Calculated properties

Formula; Space group; System; Theory; Remark; Calculated energy band gap [eV]; experiment
tetragonal YTaN2O; P4mm, #99; pressure: 2.5 GPa; HSE; -; 1.97; YTaN2O (alloy, Pnma) at ambient pressure: band gap 2.1 eV (diffuse reflectance)
cubic Ta2CrMn; Fm-3m, #225; -; HSE; -; 0.00; -
orthorhombic CdGa3; Cmmm, #65; uniaxial ε_[010] = +2%, ε_⊥ = 0; GGA-PBEsol; doubtful: it relaxed to a cell whose proportions differ from the given one's by over 8%; 0.00; -
Zr4HfAlN6; C2/m; +0.5% biaxial strain in the (001) plane; r2SCAN+SOC; -; 0.00; -
cubic VSi; Fm-3m, #225; -; r²SCAN; -; 0.00; -
MgCdTe2; P-4m2; -; DD-r2SCANH; -; 2.67; -
rhombohedral HfSnPtSe6; R3, #146; pressure: 1 GPa; r2SCAN+rVV10; -; 0.90; -
monoclinic TlInTe; C2/m, #12; in the unit cell of TlInSe; GGA-PBEsol; -; 0.00; -